CsRbCl2F8 [I-4] | r2SCAN shifted to the HSE06 gap | refractive index at 589 nm (across c) 1.80 | refractive index at 589 nm (along c) 1.40
ZrSe3 [Cmcm] | r2SCAN+rVV10 shifted to the HSE06 gap | refractive index at 589 nm (along a) 4.03 | refractive index at 589 nm (along b) 3.18 | refractive index at 589 nm (along c) 3.56
C12H14BrCuN2 [P-1] | r2SCAN+rVV10 shifted to the HSE06 gap | refractive index at 589 nm (at 31° from a) 1.65 | refractive index at 589 nm (at 41° from b) 1.91 | refractive index at 589 nm (at 37° from c) 2.02
H2S [I41/acd] | r2SCAN+rVV10 shifted to the HSE06 gap | refractive index at 589 nm (across c) 1.63 | refractive index at 589 nm (along c) 1.71 [observed: H2S (Pbcm): refractive index = 1.633 (film, at 670 nm, 80 K, two-angle laser interferometry)]